Simulation summary

In the lab, NaTaO3 (orthorhombic perovskite, Pnma) shows a formation enthalpy of -1378 kJ/mol (powder, 298 K, oxide melt solution calorimetry with thermochemical cycle). tetragonal sodium tantalate (#127) was studied in MACE-MPA-0+D3(BJ) (machine-learned potential), where its energy of formation equals -2.86 eV per atom.
Within GGA-PBEsol, Hg2SnGeAs3P (P1) is found to have a volume of 25.9 Å³ per atom.
Within rVV10, C₆H₃Cl₃ (#15) (2 GPa) is found to have a hole mass (harmonic mean over directions) of 1.505 m_e.
Within HLE17, AlHf₂NbO₈ (#119) is found to have a calculated smallest direct gap of 2.538 eV.